Benchmark for Ba2CaCuFe2F14 (C2/c)

Volume
- calculated, r2SCAN+U: 13.69 Å³/atom
- expt.: 13.65 Å³/atom (diffraction)